Computed values

ferroelectric lithium niobate, under 4 GPa pressure / LAK / mean electron mass 1.30 electron masses
CdO (cadmium oxide) (Fm-3m, No. 225), under 2 GPa pressure / DFT-r2SCAN / volume 13.0 Å³ per atom [observed: CdO (Fm-3m) at ambient pressure: volume = 12.95 Å³/atom (diffraction)]
alpha-calcium fluoride, +4.5% (001) biaxial strain, out-of-plane dimension fixed / DFT-r2SCAN / calculated band gap 7.36 eV [observed: unstrained CaF2 (fluorite, Fm-3m): band gap = 12.0 eV]
CsAu (cesium auride) (Pm-3m, No. 221) / mBJ / calculated smallest direct gap 1.272 eV
BN (boron nitride) (P-6m2, No. 187), P-6m2 starting geometry / DFT-HSE06 / calculated smallest direct gap 5.842 eV [observed: BN (hexagonal (layered), P63/mmc): smallest direct gap = 6.42 eV (film, 300 K, photocurrent excitation spectroscopy)]
La3LuS4 (Pm-3m, No. 221) / DFT-PBEsol / energy of formation -2.10 eV per atom
MgAgSb (F-43m) / DFT-PBEsol / energy of formation -0.26 eV per atom
LiI (P63mc), +1.5% shear strain between [11-20] and [0001] / DFT-PBEsol / energy relative to the unstrained cell 0.095 meV/atom / shear stress 0.063 GPa
TlSbTe2 (thallium antimony telluride) (R-3m, No. 166) / DFT-PBEsol (remark: without LO-TO splitting) / top optical phonon 134 cm⁻¹
CdHgZnTe3 (P3m1, No. 156), same cell size and shape as MgHgZnTe3 / DFT-PBEsol (remark: doubtful: the gap is so narrow that the bands may be crossed or inverted) / calculated band gap 0.13 eV
BaAlSiH (P3m1), -0.8% uniaxial strain along [0001] / DFT-PBEsol / lattice constant a 4.306 Å / lattice constant c 5.041 Å / density 3.967 g/cm³ / mean distance to the nearest neighbour 2.140 Å / shortest distance from Si to its first shell of neighbours 2.514 Å / longest distance from Si to its first shell of neighbours 2.514 Å [observed: unstrained BaAlSiH (P3m1): a = 4.309 Å (powder)]
antifluorite sodium telluride, -2% uniaxial deformation along [001] / GW (G0W0 from PBE) / calculated band gap 3.48 eV
ZrV2C3 (I4/mmm, No. 139) / DFT-PBEsol / density 6.233 g/cm³ / mean distance to the nearest neighbour 2.049 Å / lattice constant a 3.081 Å / lattice constant c 12.86 Å / mean distance from the V site to its 6 nearest neighbours 2.150 Å
B2 YCu / DFT-PBEsol / resistivity at 300 K 17.6 μΩ cm
rock-salt ZrC (Fm-3m), +3.38% shear strain between [110] and [001] / DFT-PBEsol / electron-phonon coupling constant λ 0.171 / electrons' mean free path at 300 K 22.30 nm
GaAl2NP2 (P3m1) / optB88-vdW (remark: doubtful: the gap is so narrow that the bands may be inverted) / hole mass (harmonic mean over directions) 0.282 m_e
PbF2 (Fm-3m) / r2SCAN+rVV10 / volume 17.1 Å³ per atom [observed: volume = 18.02 Å³/atom (diffraction)]
B2 rubidium iodide / SCAN / volume 43.1 Å³ per atom [observed: RbI (Fm-3m): volume = 49.47 Å³/atom (diffraction)]
hcp Hf (P63/mmc), at 4.5 GPa / MS2 / density of states within about 0.2 eV of the Fermi level 0.723 states/eV per atom / mean Fermi velocity 3.849 10⁵ m/s
Mg2SiO4 (magnesium orthosilicate) (Fd-3m, No. 227), +0.8% (001) biaxial strain / HSE06@PBE / calculated band gap 6.82 eV [observed: unstrained Mg2SiO4 (forsterite, Pnma): optical gap = 7.5 eV (single crystal, onset of absorption, possibly excitonic, band gap may be higher, optical transmission)]
LiCu2Ge (Fm-3m, No. 225) / AM05 / energy of formation -0.16 eV per atom
AlB2-type vanadium diboride / DFT-PBE / elastic constant C13 125.3 GPa / elastic constant C33 482.7 GPa / elastic constant C44 224.5 GPa / Poisson's ratio (Hill average) 0.169 / longitudinal speed of sound in a polycrystal 10.89 km/s / transverse speed of sound in a polycrystal 6.876 km/s
L12 ScPt3 (Pm-3m, No. 221) / DFT-PBEsol (remark: doubtful) / mean Fermi velocity 3.988 10⁵ m/s
2H-zinc sulphide, +1.5% (0001) biaxial strain, out-of-plane dimension fixed / Stillinger-Weber (force field) / energy relative to the unstrained cell 4.316 meV/atom / mean in-plane stress, positive in tension 2.249 GPa